Crystal  Space group  System  Method  Remark  Result  experiment
Ca3Ag2Sn  P-3m1, no. 164  -  r²SCAN  -  formation enthalpy -0.5 eV per atom  -
MnP-type PdGe (011) surface  -  -  r²SCAN  -  WF 4.7 eV  -
Ta2GeB  P63/mmc  -  r²SCAN  -  calculated density 12.60 g/cm3; formation energy with respect to competing phases 69 meV per atom; cohesive energy per atom 7.05 eV per atom; density of states at the Fermi level 0.43 per eV per atom  -
Na2ZnSnS4  Pmn2_1, no. 31  -  HSE  -  calculated min. direct gap 2.69 eV; calculated electronic band gap Eg with SOC included 2.69 eV; calculated density 2.93 g/cm3; formation energy with respect to competing phases 23 meV per atom  Na2ZnSnS4 (tetragonal, I-4): band gap = 3.1 eV
Sr2Fe2O5  Pbam, no. 55  -  HSE  -  calculated min. direct gap 3.79 eV  Sr2Fe2O5 (Ima2): band gap = 2.0 eV (film, optical transmission edge)
CoGa3(NO2)4(NO3)16  C2, no. 5  -  r2SCAN+rVV10  -  bulk modulus B0 20 GPa  -
CuCd2GaTe4 (110) surface  I-42m, no. 121  -  band alignment (HSE06, as a correction to r2SCAN+rVV10)  -  HER driving force of conduction-band electrons at pH 7 from HSE06 -0.06 eV; HSE06 driving force for water oxidation at pH 7 0.16 eV; HSE06 limiting driving force for water splitting at pH 7 on the most stable surface -0.06 eV  -
Cu11Ga3 (100) surface  Amm2, no. 38  -  r²SCAN  -  E_surf 1.3 J/m^2  -
Sn3S4  R-3m, no. 166  -  r2SCAN+rVV10  -  shear modulus 18 GPa; E-modulus 47 GPa  -
ordered In0.75Al0.25P  P-43m, no. 215  -  HSE  -  volume 24 Å3/atom  -
Bi2O2Te  I4/mmm, no. 139  interstitial zinc atom  the study of a defect (r2SCAN, against HSE06's band edges)  -  energy of formation of the defect with the Fermi energy at the gap centre, in the growth limit that favours it 2.12 eV; ΔEf of the interstitial (EF at mid-gap, μ of the pure element) 1.00 eV  -
wurtzite ZnS  -  interstitial carbon atom  r2SCAN, against HSE06's band edges  -  EA − EV 2.30 eV; depth of the deepest CTL from the closest band edge 1.54 eV  -
Ti4SnC3  P6_3/mmc, no. 194  -  r²SCAN  -  magnetization M 0.0 μB/atom  -
Heusler Fe2MnAl  Fm-3m, no. 225  ISPIN = 1  r²SCAN  -  volume 11 Å3/atom  -
ZnBe3Te4  P-43m  (110) surface  r2SCAN+rVV10  -  E_surf 0.5 J/m^2  -
Ca3GeN3  R-3, no. 148  -  r2SCAN, averaged at 300 K, over all directions  -  direction-averaged hole mass 1.48 mₑ  -
CoAuSn2  P-3m1, no. 164  -  r2SCAN+rVV10  -  shear modulus 47 GPa; E-modulus 124 GPa  -
Cu6InGe  Pmm2  -  r2SCAN+rVV10  -  E_surf for the lowest-energy termination of the most easily formed face 1.05 J/m^2; work function Φ for the most stable facet and termination 4.15 eV  -
LiMgInO3  Imm2, no. 44  -  HSE  -  calculated band gap Eg 4.3 eV  -
Au8TaO4(AsO4)7  C2, no. 5  -  HSE  -  calculated band gap Eg 3.6 eV  -
YPtGe  Pnma, no. 62  -  r²SCAN  -  volume 19 Å3/atom  -
BaGe4O9  P321, no. 150  -  DD-r2SCANH with spin-orbit coupling  -  calculated band gap Eg 6.9 eV  -
Ti8Si (001) surface  I4/mmm, no. 139  -  r²SCAN  -  E_surf 1.9 J/m^2  -
enargite-type Cu3PSe4  -  interstitial fluorine atom  a hydrogen-like model (on r2SCAN's band mass)  a hydrogen-like estimate  EA − EV 0.04 eV; depth of the deepest CTL from the closest band edge 0.04 eV  -
TiFeAl  Amm2, no. 38  -  r²SCAN  -  formation energy of the most stable exchange antisite pair 0.04 eV  -
Tl2MnCl4  P21/m  -  HSE  -  calculated min. direct gap 4.43 eV  -
CsPrMnTe3  Cmcm, no. 63  -  r2SCAN+rVV10  -  calculated density 5.18 g/cm3; formation energy with respect to competing phases 3 meV per atom  -
Bi3VO7  P-1, no. 2  -  r²SCAN  -  calculated density 7.63 g/cm3; formation energy with respect to competing phases -18 meV per atom; cohesive energy per atom 4.62 eV per atom  -
Ag3In(PO4)2  C2/m  -  HSE  -  calculated band gap Eg 3.0 eV  -
Fe5Co4Ge (31-2) surface  C2/m, no. 12  -  r²SCAN  -  E_surf 2.4 J/m^2  -
perovskite ScVO3  -  -  r2SCAN+U  -  formation enthalpy -3.2 eV per atom  -
SrLaCuSe3  Pnma  -  a search for surface states (r2SCAN)  may differ on a face or cut of like energy  calculated intrusion of empty surface bands into the bulk gap 0.08 eV; calculated energy by which filled surface states extend into the bandgap 0.16 eV; calculated portion of the bandgap spanned by surface states 0.24 eV  -